KIn2Ga2 in I4/mmm, (100) surface, 11.5 Å film / GGA-PBE (remark: doubtful) / average DOS within approximately ±0.2 eV of the Fermi level: 0.438 states/eV per atom
rocksalt EuO (110) surface, 3.5 Å thick film / r²SCAN (remark: doubtful: it includes the strain energy of another functional's geometry) / specific surface energy: 0.88 J/m²
monoclinic HfSi2N4 in Pm / LDA / unit cell dimension a: 7.689 Å / b-axis length: 3.044 Å / cell length c: 7.767 Å / conventional unit-cell parameter β: 114.2 deg
orthorhombic Ga (100) surface in Cmce, 6.8 Å thick film / GGA-PBEsol / specific surface energy: 0.64 J/m² [experiment: Ga (Cmce): mean surface energy = 0.767 J/m² (283 to 293 K)]
ZnAs in Pbca, (100) surface, 8.6 Å film / HSE06@PBE / calculated band gap E_g: 1.34 eV [experiment: bulk ZnAs (Pbca): band gap = 0.9 eV (diffuse reflectance)]
trigonal Ga2AlAsSb2 (11-20) surface in P3m1, 4.2 Å thick film / GGA-PBEsol / conduction band minimum below the vacuum level: 3.76 eV
SnSSe in C2/m, sheet, 2 layers / PBE+D3(BJ) / IP: 6.14 eV
Pt2Pd2Se4Te3S, sheet / GGA-PBEsol (remark: doubtful: it includes the strain energy of another functional's geometry) / mixing enthalpy ΔH_mix with respect to PtPdSe2S2 and PtPdSe2Te2 in the same 2D structure: 4.838 meV per atom
tungstenite (WS2) in P63/mmc, ultrathin sheet, 5 layers thick / rev-vdW-DF2 / electron band mass: 0.56 m₀
trigonal MgGe2Br6 in P-3m1, In atom occupying a Ge lattice site, 1 out of 8 / rVV10 (remark: doubtful: the moment doesn't fit the electron count, so bands are partly filled on this k-mesh) / M_tot per cell: 0.556 μ_B / max. atomic spin moment m_s: 0.166 μ_B
Si3Ge9N16 in P1 / PET-OMat-S (machine-learned potential) (remark: doubtful: the cell isn't fully relaxed) / aggregate shear-wave velocity V_S: 4.569 km/s / elastic-constant Debye temperature T_D: 657.0 K
rhombohedral ordered LiTa0.5Nb0.5O3 in R3 / GGA-PBEsol / incompressibility: 121 GPa
monoclinic aluminum vanadium nitride Al3V3N8 in Pm, neutral vacant N site (site 5 of 8), periodic cell with 28 atoms / LDA (remark: doubtful: the moment doesn't fit the electron count, so bands are partly filled on this k-mesh) / M_tot per cell: 0.818 μ_B / max. atomic spin moment m_s: 0.473 μ_B
ScAlO3 in R-3, neutral O vacancy, 40-atom cell, from the pure elements / LDA / defect formation energy: 7.37 eV
tetragonal magnesium lead oxide MgPb3O4 in I4mm / LDA (remark: doubtful: the cell and its end members may not have kept one structure) / mixing enthalpy with respect to P4/nmm PbO and P4/nmm MgO: 24.47 meV per atom
tetragonal intermetallic AgCuIn4 in I422 / LDA / average DOS within approximately ±0.4 eV of the Fermi level: 0.397 states/eV per atom